Computed values

PBE gives ordered Ta0.5Nb0.5Se3 [P2_1/m] an E_f of -0.65 eV atom⁻¹. PBEsol gives TaVP [I4/mmm] (wavelength: 450, thickness: 10) a minimum plasma frequency over polarization directions of 4.35 eV, a R(450 nm) of 56 %, a quasi-static Q_LSPR (−ε1/ε2) at 450 nm of 0.05, a CIELAB lightness of 81, an a* of -2 and a CIELAB b* of 2. isotropic Eliashberg theory in PBEsol gives Sc3AlB [Pm-3m] a superconducting Tc within the isotropic approximation to Eliashberg theory of 7.3 K. r2SCAN predicts that Na2PdS2 [Cmc2_1] has a static k value of 10.8. r2SCAN gives TeOF2 [Cmcm] an E_f of -1.80 eV atom⁻¹. r2SCAN+rVV10 gives CsH2PO4 [Fdd2] an E_f of -2.00 eV atom⁻¹. When CsH2PO4 (P21/m) is measured, the formation enthalpy is -374 kcal/mol (298 K). r2SCAN predicts that CuSiAsS [R3m] has a ρ_calc of 4.34 g cm⁻³ and a cohesive energy per atom of 3.95 eV atom⁻¹. r2SCAN gives LiMgSi [P-62m] a magnetic moment per atom of 0.00 Bohr magnetons per atom. r2SCAN, of the electrons alone, at long wavelengths gives Sr(N3)Cl [P21/m] a double refraction of 0.331 and a refr. index of 1.761. r2SCAN gives Sb2O2ICl [P-1] an atomic volume of 27.1 Å³ per atom. r2SCAN+rVV10 predicts that Li3Pt2BC [P-6m2] has a current spin polarization (I_maj − I_min)/(I_maj + I_min) of 0.0 %, a root mean square Fermi velocity of 9.04 10⁵ m/s, an ωp,min over all directions of 1.20 eV, a ρ × λ of 12.9 10⁻¹⁶ Ω m², a ρ × λ (best axis) of 8.8 10⁻¹⁶ Ω m² and a ρ × λ (worst-case axis) of 199.3 10⁻¹⁶ Ω m². r2SCAN gives Li2BiInS4 [Imma] (remark: without LO-TO splitting) a highest-frequency Γ mode without LO–TO splitting of 285 cm⁻¹. r2SCAN gives ordered YIn0.5Al0.5 [Fm-3m] a ρ_calc of 5.31 g cm⁻³, a signed distance to the hull of all other phases (positive above) of 84 meV/atom, a cohesive energy per atom of 4.06 eV atom⁻¹ and an electronic DOS g(EF) of 0.41 per eV per atom. r2SCAN+rVV10 with independent particles and r2SCAN+rVV10's gap predicts that KMgSb [P4/nmm] has an independent-particle electronic dielectric constant of 7.46 and a spread in the absorption edge across light polarizations of 0.42 eV. r2SCAN gives SbPO4 [P2_1/m] an ion-clamped dielectric constant of 3.51. r2SCAN predicts that NASICON-type TlTi2(PO4)3 has a r2SCAN-calculated ε_inf of 3.93. r2SCAN gives Ca2SbO3(OH)3 [Pmn21] (remark: without LO-TO splitting) a highest-frequency Γ mode without LO–TO splitting of 2771 cm⁻¹. r2SCAN+rVV10 gives Br2ClF [P2_1/m] a magnetic moment per atom of 0.00 Bohr magnetons per atom. HSE06 gives kesterite-type Cu2ZnGeS4 a calculated band gap Eg of 1.95 eV. Experiment gives it a band gap of 2.07 eV (300 K, optical transmission). r2SCAN, from the optical spectrum predicts that Ni2InSn3 [Fmm2] has an intraband plasma energy ħω_p of 5.51 eV. r2SCAN predicts that BiNi3S3 [C2] has a ρ_calc of 6.52 g cm⁻³, a signed distance to the hull of all other phases (positive above) of 76 meV/atom, a cohesive energy per atom of 3.93 eV atom⁻¹ and an electronic DOS g(EF) of 0.42 per eV per atom. r2SCAN, of the electrons alone, at long wavelengths predicts that rhombohedral CsPbF3 has a double refraction of 0.005 and a refr. index of 1.683. As measured, CsPbF3 (Pm-3m) has a refractive index of 1.599 (powder, at 589 nm, grain immersion). HSE06 with spin-orbit coupling predicts that PbPoO3 [P4_1] has a CBM Rashba splitting coefficient calculated with HSE06 of 1.04 eV Å, a single-axis share of the spin texture at the conduction band minimum in HSE06 of 37 %, an overall proportion of CBM spin polarization along one axis from HSE06 of 36 %, a valence-band-edge valley splitting calculated with HSE06 of 0.000 meV and a direct–fundamental bandgap difference ΔEg in HSE06 with SOC of 0.42 eV. r2SCAN, of the electrons alone, at long wavelengths gives rutile-type ZrO2 a refr. index of 2.161 and a double refraction of 0.130. In experiments on ZrO2 (baddeleyite, P21/c), the size of the birefringence is 0.07 (single crystal, at 589 nm). In experiments on ZrO2 (phase not stated), the refractive index is 2.13.